r²SCAN+rVV10 run on Ca4Cu3Ga [Pmm2] finished: ΔEf = -0.18 eV/atom
r2SCAN run on NaPtGaO4 [Imma] finished: ΔEf = -1.48 eV/atom
r²SCAN+U run on LiSrWF8 [I-4] finished: ΔEf = -3.27 eV/atom
r2SCAN run on Sm3Mg4Ga4 [Immm] finished: ΔEf = -0.52 eV/atom
r²SCAN+rVV10 run on TaSe2 [P-6m2] finished: ΔEf = -0.94 eV/atom
r2SCAN run on Mg2Au [P4/mmm] finished: ΔEf = -0.42 eV/atom
r2SCAN run on Cd3Zr2O7 [Cmc21] finished: ΔEf = -2.45 eV/atom
vdW-DF3-opt2 run on Ruddlesden-Popper Sr2TiO4 [I4/mmm] finished: ΔEf = -3.31 eV/atom [measured: formation enthalpy -2288 kJ/mol, or -3.387 eV/atom (298 K, Kubaschewski's thermochemical tables)]
r2SCAN run on Nb4CoSi [I422] finished: ΔEf = -0.38 eV/atom
r2SCAN run on AgAl3 [Pmmn] finished: ΔEf = -0.01 eV/atom
r²SCAN+rVV10 run on Bi3O2S3 [I4/mmm] finished: ΔEf = -0.84 eV/atom
r2SCAN run on AgHg2AlS4 [I-42m] finished: ΔEf = -0.56 eV/atom
r²SCANh run on BaSrTi2O6 [P4/mmm] finished: ΔEf = -3.45 eV/atom
r2SCAN run on Sc3Zr2N4 [C2/m] finished: ΔEf = -1.86 eV/atom
r2SCAN run on CaPdIn4 [Cmcm] finished: ΔEf = -0.53 eV/atom
PBEsol run on Y2BeO4 [Pnma] finished: ΔEf = -3.38 eV/atom
r²SCAN+rVV10 run on Mg4ZnO5 [I4/m] finished: ΔEf = -2.74 eV/atom
HSEsol run on In2AlN3 [Cmc21] finished: ΔEf = -0.54 eV/atom
r2SCAN run on CaGdO2 [R-3m] finished: ΔEf = -3.05 eV/atom
r2SCAN run on K2AlF5 [P4/mmm] finished: ΔEf = -3.52 eV/atom
r²SCAN+rVV10 run on Sc5SbTe4 [I4/m] finished: ΔEf = -1.27 eV/atom
r²SCAN+rVV10 run on Cu2HgSiTeS3 [Cm] finished: ΔEf = -0.37 eV/atom
r2SCAN run on YbNi2 [Fd-3m] finished: ΔEf = -0.32 eV/atom [measured: formation enthalpy -96.01 kJ/mol (Knudsen effusion vapour pressures)]
PBEsol run on Sc2AgSi2 [P4/mbm] finished: ΔEf = -0.72 eV/atom
r²SCAN+rVV10 run on Ba3Cd2Bi2Sb2 [C2/m] finished: ΔEf = -0.90 eV/atom
r2SCAN run on Fe3Ni12Rh [P4/mmm] finished: ΔEf = -0.09 eV/atom
r2SCAN run on Ba5W2N7 [P-1] finished: ΔEf = -1.11 eV/atom
r²SCAN+rVV10 run on Cs2TiO3 [Cmcm] finished: ΔEf = -2.68 eV/atom
r²SCAN+U run on Fe14O15 [P-1] finished: ΔEf = -1.47 eV/atom
r²SCAN+rVV10 run on Ni2Bi3 [R-3c] finished: ΔEf = 0.01 eV/atom
r2SCAN run on Sr5Al5Sn [P-6m2] finished: ΔEf = -0.42 eV/atom
r2SCAN run on Ta3SnC [Cmcm] finished: ΔEf = -0.31 eV/atom